Simulation summary

## Sc2Al (space group #194)
DFT-r2SCAN results
density of states N(E) averaged over approximately EF ± 0.4 eV: 1.033 states/eV per atom

## titanium dihydride, thin film exposing the (101) face, thickness ~8 Å, O replacing the outermost H atoms
DFT-PBEsol results
remark: doubtful
density of states N(E) averaged over approximately EF ± 0.2 eV: 0.357 states/eV per atom

## wurtzite CuI (space group P63mc)
SevenNet-0 (machine-learned potential) results
V/N: 27.8 Å³ per atom
experiment: volume 28.51 Å³/atom (diffraction)

## zeta-Nb4C3, (11-20)-oriented surface, t_film = 4.7 Å
PET-OMat-S (machine-learned potential) results
surface energy: 2.84 J/m^2

## TiCrC2 (space group R-3m), neutral Cr vacancy, 28-atom cell, from the pure elements
DFT-PBEsol results
defect formation enthalpy ΔHf: 4.98 eV

## Ga2NP (space group P3m1), neutral Ga vacancy (next to 4 N), 32-atom cell, from the pure elements
DFT (LDA) results
remark: doubtful: it includes the strain energy of another functional's geometry
defect formation enthalpy ΔHf: 4.87 eV

## spinel zinc gallate (space group #227)
DFT-PBE results
V/N: 10.8 Å³ per atom

## In3GaN4 (space group #156)
r2SCAN+rVV10 results
theoretical widest DOS gap near the Fermi level EF: 0.269 eV
theoretical energy gap between occupied and unoccupied states: 0.269 eV